DFT results

We ran PBEsol on LiFeP2O7 (lithium iron(III) pyrophosphate) (P21) (biaxially strained by -3% in the (001) plane) and found that its largest O–ligand distance in the first coordination shell is 1.620 Å and its ε⊥ (normal to the (001) plane) is 1.629 %.

When In2SeS (P-3m1) is calculated with vdW-DF, the electron effective mass m* is 0.11 m_e.

We ran PBEsol on gallium aluminum arsenide (Ga3AlAs4) (P-4m2) (biaxially strained by -1% in the (001) plane) and found that its volume per atom is 22.8 Å3/atom.

We ran PBE+U on lithium manganese fluoride (LiMn2F6) (P321) and found that its heat of formation is -2.95 eV/atom.

We ran AM05 on α-Ga2O3 (R-3c) (+1% uniaxial strain along [0001]) and found that its theoretical lowest direct band-gap energy E_dir is 2.967 eV. In the lab, unstrained Ga2O3 (corundum, R-3c) shows a smallest direct gap of 5.32 eV.

When zirconium chromium molybdenum nitride (ZrCr2MoN4) (P3m1) is calculated with PET-OMat-S (machine-learned potential) (remark: not the ground state), the lowest optical phonon frequency at Γ (imaginary shown as negative) is 127.1 cm^-1.

When Nb2Mo4IrPt intermetallic (Pm) ([010] axis strained uniaxially by -0.8%) is calculated with r2SCAN, the DOS within ~0.2 eV of EF is 1.010 states/eV per atom, the strain-induced change in total energy is 1.435 meV per atom and the uniaxial stress (tension positive) is -3.482 GPa.

When a 2D sheet of tungsten molybdenum sulfide (WMoS4) is calculated with HSE06, the CBM depth below vacuum is 4.01 eV.

We ran SevenNet-0 (machine-learned potential) on InAlSe3 (C2/m) (+1.5% uniaxial strain along [100]) and found that its strain-induced change in total energy is 0.432 meV per atom and its uniaxial stress (tension positive) is 0.356 GPa.

When AuAsZr2O6 (P4/mmm) (in the AuSbZr2O6 lattice) is calculated with PBEsol, the average nearest-neighbor distance ⟨dNN⟩ is 2.188 Å and the average of the 12 shortest interatomic distances from the As site is 2.659 Å.

When HfO2 (P42/nmc) (-1% biaxial strain in the (001) plane) is calculated with PBE (remark: without LO-TO splitting), the maximum zone-center phonon frequency (no LO-TO splitting) is 680 cm^-1. Measurements on unstrained HfO2 (P21/c) find a highest zone-centre phonon of 773 cm⁻¹ (Raman scattering).

We ran PBE on CoCO3 (cobalt carbonate) (R-3c) (treated as non-magnetic) and found that its volume per atom is 8.7 Å3/atom. Experiment gives CoCO3 (R-3c) a volume of 9.37 Å³/atom (diffraction).

When 4H-silicon carbide is calculated with GLLB-SC, the theoretical lowest direct band-gap energy E_dir is 4.723 eV. Experiment gives SiC (cubic, F-43m) a smallest direct gap of 6.0 eV (300 K).

We ran r2SCAN on B2 GaRu (Pm-3m) and found that its volume per atom is 13.5 Å3/atom. Experiment gives GaRu (Pm-3m) a volume of 13.64 Å³/atom (diffraction).

We ran TPSS on hafnium zirconium titanium oxide (HfZrTi2O8) (P2) (remark: doubtful) and found that its electron effective mass m* is 3.64 m_e.

When Hf2N2O (C2/m) is calculated with WC (remark: doubtful: it includes the strain energy of another functional's geometry), the heat of formation is -2.49 eV/atom.